Crystal  Symmetry  Theory  Heat of formation [eV per atom]  measured
RbLi4Br5  Cc  r2SCAN+rVV10  -1.73  -
CaTeO₃  P2₁, monoclinic  r2SCAN  -2.12  CaTeO3 (phase not stated): formation enthalpy = -1123 kJ/mol
rhombohedral CsGeI₃  -  HSE06  -0.90  -
tetragonal YOCl  -  r2SCAN+D4  -3.49  formation enthalpy = -3.472 eV/atom (powder, 298 K, solution calorimetry in 4 N HCl)